Calculated properties

| Compound | Symmetry | System | Functional | Remark | Average volume per atom [Å³/atom] | expt. |
|---|---|---|---|---|---|---|
| ZrNbCN | R3m | - | GGA-PBEsol | - | 11.4 | - |
| InAlO3 | Pm-3m | - | MS2 | - | 9.8 | - |
| rock-salt TiN | Fm-3m | - | PET-OMAD-S (machine-learned potential) | - | 9.3 | volume 9.51 Å³/atom (diffraction) |
| FeTaSe4 | Cmmm | - | PET-OMat-S (machine-learned potential) | not the ground state | 21.3 | - |
| ordered Bi2PTe2.5Se0.5 | P3m1 | (10-10) in-plane biaxial strain of +2% | GGA-PBEsol | - | 29.7 | - |
| ordered Sr0.5Ca0.5 | Pm-3m | - | GGA-PBEsol | - | 45.5 | - |
| ordered Ge0.5Si0.5O2 | Fmmm | external pressure of 6 GPa | SevenNet-l3i5+D3(BJ) (machine-learned potential) | - | 18.5 | - |
| In8SeSTe6 | Cmm2 | +3% uniaxial strain along [010] | PET-OMat-S (machine-learned potential) | - | 33.1 | - |